{"formula": "TlNiOF3", "sg": "P2_1", "xc": "PBE+U", "largest atomic spin magnetic moment [Bohr magnetons]": 1.800}
{"formula": "NiKCs2F5", "sg": "P4/mbm", "xc": "r2SCAN", "largest atomic spin magnetic moment [Bohr magnetons]": 1.720}
{"formula": "Ir7V4Si2", "sg": "Pbam", "xc": "PBE", "largest atomic spin magnetic moment [Bohr magnetons]": 0.900}
{"formula": "RbCoAs3O9", "sg": "P1", "xc": "PBE+U", "largest atomic spin magnetic moment [Bohr magnetons]": 2.750}
{"formula": "CuCl2", "case": "sheet, +3% uniaxial strain in its plane, at right angles to a shortest lattice vector, other dimensions held", "xc": "HSE06", "largest atomic spin magnetic moment [Bohr magnetons]": 0.587}
{"formula": "BiMn2I", "sg": "P3m1", "xc": "r2SCAN", "largest atomic spin magnetic moment [Bohr magnetons]": 4.256}
{"formula": "NiFe3As2", "sg": "Pmc2_1", "xc": "PBE", "largest atomic spin magnetic moment [Bohr magnetons]": 2.310}
{"formula": "sodium manganese trifluoride", "sg": "Pm-3m", "xc": "WC", "largest atomic spin magnetic moment [Bohr magnetons]": 4.257}
{"formula": "orthorhombic chromium vanadate", "sg": "Cmcm", "xc": "PBE", "largest atomic spin magnetic moment [Bohr magnetons]": 2.302, "ΔE relative to Cmmm [meV per atom]": -55.68, "lab value": "ordered moment = 2.1 μB (powder, for Cr, 4.2 K, low-resolution neutron diffraction)"}
{"formula": "manganese(III) chloride", "sg": "R-3", "xc": "rev-vdW-DF2", "largest atomic spin magnetic moment [Bohr magnetons]": 3.671}
{"formula": "CrInNa2O4", "sg": "C2/m", "xc": "r2SCAN", "largest atomic spin magnetic moment [Bohr magnetons]": 2.917}
{"formula": "NiKNaF4", "sg": "I4mm", "case": "under biaxial strain of -2.4% in the (001) plane", "xc": "PBE+U", "largest atomic spin magnetic moment [Bohr magnetons]": 1.844}
{"formula": "AgCrSe2", "sg": "R3m", "xc": "PBE0", "largest atomic spin magnetic moment [Bohr magnetons]": 3.015, "lab value": "ordered moment = 2.55 μB (for Cr, powder neutron diffraction)"}
{"formula": "VTiHf2O8", "sg": "Pm", "case": "+2.25% biaxial strain parallel to (010), zero out-of-plane strain", "xc": "PBEsol", "largest atomic spin magnetic moment [Bohr magnetons]": 0.929, "mean in-plane normal stress in the tension-positive convention [GPa]": 5.623}
{"formula": "V4Mn3CaO12", "sg": "Cm", "xc": "r2SCAN", "largest atomic spin magnetic moment [Bohr magnetons]": 4.360}
{"formula": "olivine NaMnPO4", "sg": "Pnma", "xc": "PBE+U", "largest atomic spin magnetic moment [Bohr magnetons]": 4.650}
{"formula": "LiCrPBr", "sg": "P3m1", "case": "+4.5% biaxial strain in the (0001) plane", "xc": "PBE", "largest atomic spin magnetic moment [Bohr magnetons]": 2.823}
{"formula": "vanadium(III) bromide", "case": "two-dimensional structure, +0.5% equibiaxial in-plane strain", "xc": "HSE06", "largest atomic spin magnetic moment [Bohr magnetons]": 1.910}
{"formula": "β-FeB4O7", "xc": "r2SCAN", "largest atomic spin magnetic moment [Bohr magnetons]": 3.650}
{"formula": "MnSb2F12", "case": "two-dimensional structure, uniaxial strain of +1.5% in the sheet plane, transverse to the shortest primitive vector, no Poisson relaxation", "xc": "PBEsol", "largest atomic spin magnetic moment [Bohr magnetons]": 4.142, "strain energy Es [meV per atom]": 0.338, "2D uniaxial stress σ (positive in tension) [N/m]": 0.425}
{"formula": "HgMn3Te4", "sg": "P-43m", "case": "2 GPa", "xc": "PBEsol", "largest atomic spin magnetic moment [Bohr magnetons]": 4.178}
{"formula": "SnMn2NiO6", "sg": "R3", "xc": "PBE", "largest atomic spin magnetic moment [Bohr magnetons]": 3.913}
{"formula": "Cd3MnAs2I2", "sg": "P3m1", "case": "-1% uniaxial strain along [1-100]", "xc": "PBE", "largest atomic spin magnetic moment [Bohr magnetons]": 4.855}
{"formula": "rhombohedral BiFeO3", "sg": "R3c", "xc": "LDA", "largest atomic spin magnetic moment [Bohr magnetons]": 3.538, "lab value": "ordered moment = 3.8 μB (for Fe, approximate)"}